Computed values

We ran PBEsol on BaSn2 (Fd-3m, cubic) and found that its isotropically averaged Drude plasma energy is 3.551 eV and its direction-averaged resistivity scaling figure of merit (ρ0λ) is 32.27 10⁻¹⁶ Ω m². We ran PBEsol on FePd2Cu (P4/mmm, tetragonal) (under uniaxial strain of -1.5% in the [001] direction) (remark: without LO-TO splitting) and found that its highest optical phonon frequency at Γ is 260 cm-1. When ordered Mg0.5Zn0.5CN2 (R-3m, rhombohedral) (superlattice with a 1 + 1 repeat) is calculated with HSE06+BSE, the lowest direct exciton binding energy is 0.782 eV and the refractive index at 589 nm including excitonic effects is 2.024. We ran PBEsol on HgZn2Te3 (P3m1, trigonal) (shear strain of +3.6% between the [1-100] and [11-20] directions) and found that its frequency of the lowest Γ-point optical mode (negative values denote imaginary frequencies) is 23.04 cm-1. When Sr2CaAlN3 (P4/mmm, tetragonal) is calculated with SevenNet-l3i5 (machine-learned potential), the bulk modulus B is 65 GPa. We ran SevenNet-l3i5 (machine-learned potential) on InBi3Sb4O12 (P1) (remark: doubtful: it relaxed to a cell whose proportions differ from the given one's by over 8%) and found that its arithmetic mean of the Voigt and Reuss shear moduli is 13.66 GPa, its VRH-averaged elastic modulus E is 31.75 GPa, its Γ-point frequency of the computational cell's topmost phonon branch is 668.0 cm-1, its BiSbO3–InSbO3 mixing energy (Pna21 endmembers as reference) is 12.97 meV atom⁻¹, its Poisson's ratio νH in the Hill approximation is 0.162 and its polycrystalline longitudinal elastic wave velocity vl is 2.385 km s⁻¹. We ran LDA on RuNi2Ag (R-3m, rhombohedral) (at the lattice parameters of CoNi2Ag) and found that its DOS near EF (about ±0.2 eV) is 1.122 states/eV per atom. When Ta2CuRuNi2Ga2 (C222, orthorhombic) is calculated with HSE06, the calculated energy band gap is 0.00 eV. We ran HSE06 on Ba2LaRuO6 (P-1, triclinic) (remark: not the ground state) and found that its frequency of the lowest Γ-point optical mode (negative values denote imaginary frequencies) is 43.47 cm-1. When W2Mo2Si7Ge (I4mm) is calculated with PET-OMat-S (machine-learned potential), the heat of formation is -0.35 eV atom⁻¹. We ran LDA on Y3C2 (R-3m, rhombohedral) and found that its DOS near EF (about ±0.2 eV) is 0.382 states/eV per atom. When Zr4CuZn (P4/mmm) (on the lattice of Ti4CuZn) is calculated with OFR2, the calculated energy band gap is 0.00 eV. When Zr3SnO (Pm-3m, cubic) is calculated with PET-OMat-S (machine-learned potential) (remark: without LO-TO splitting), the highest optical phonon frequency at Γ is 440 cm-1. When Ca2CdSeO6 (R-3, rhombohedral) is calculated with CHGNet 0.3.0+D3(BJ) (machine-learned potential), the bulk modulus B is 155 GPa. When V2TiSiC4 (P3m1, trigonal) (under uniaxial strain of +1.5% in the [0001] direction) is calculated with r²SCAN, the volume is 11.6 A^3/atom. When ordered Hf0.5Zr0.5O2 (Pmmn, orthorhombic) (shear strain of +1.5% between the [010] and [100] directions) is calculated with PBEsol, the calculated lowest direct bandgap is 4.148 eV. We ran PET-OMat-S (machine-learned potential) on BaAs2 (C2/c) (remark: without LO-TO splitting) and found that its highest optical phonon frequency at Γ is 128 cm-1. We ran WC on rock-salt GaTe (Fm-3m) (-3% uniaxial strain along [111]) and found that its DOS near EF (about ±0.2 eV) is 0.407 states/eV per atom and its Fermi velocity averaged over the Fermi surface is 11.15 10⁵ m/s. We ran LDA on VPtGa (P-62m, hexagonal) and found that its DOS near EF (about ±0.2 eV) is 1.118 states/eV per atom, its highest spin moment of any atom is 0.001 μB and its spin polarisation in the vicinity of the Fermi level is 23.00 %. When RbK2LaCl6 (R3) (+3% uniaxial strain along [0001]) is calculated with HSE06, the calculated lowest direct bandgap is 6.691 eV. We ran PBEsol on silicon carbide (Amm2, orthorhombic) and found that its frequency of the lowest Γ-point optical mode (negative values denote imaginary frequencies) is 109.0 cm-1. When Ba2CaMoO6 (C2/m) is calculated with PBEsol, the volume is 14.5 A^3/atom. Experimentally, Ba2CaMoO6 (Fm-3m) has a volume of 14.71 Å³/atom (diffraction). When Ra2CdSeO6 (Fm-3m, cubic) is calculated with HSE06, the calculated energy band gap is 1.45 eV. When nitrosyl fluoride (P2_12_12_1, orthorhombic) is calculated with HSE06+D3(BJ) (remark: doubtful: it relaxed to a cell whose proportions differ from the given one's by over 8%; without LO-TO splitting), the highest optical phonon frequency at Γ is 2065 cm-1. We ran LDA on aluminum phosphide (P4_2/mnm, tetragonal) ((100) biaxial strain, ε = +3%) and found that its volume is 21.4 A^3/atom. When silicon disulfide (P3_221, trigonal) is calculated with HISS, the calculated lowest direct bandgap is 4.226 eV. When AlInB2PAs3 (Cm, monoclinic) is calculated with TASK, the electron band mass is 0.26 m0. We ran LDA on ordered BeZn2Se2S0.5Te0.5 (P1, triclinic) and found that its hole conductivity effective mass (directional harmonic mean) is 0.324 m0. We ran RPA@r2SCAN on C2V3Mo (P-3m1, trigonal) and found that its CV2–CMo2 mixing energy (P-3m1 endmembers as reference) is -17.30 meV atom⁻¹. When AgCu2SbS4 (I-42m, tetragonal) is calculated with r²SCAN (remark: without LO-TO splitting), the highest optical phonon frequency at Γ is 328 cm-1. When Cu3Au-type Pd3Sn is calculated with vdW-DF3-opt1, the frequency of the lowest Γ-point optical mode (negative values denote imaginary frequencies) is 114.2 cm-1. When BaMgAsCl (P4/nmm, tetragonal) is calculated with PBEsol, the electron band mass is 0.33 m0.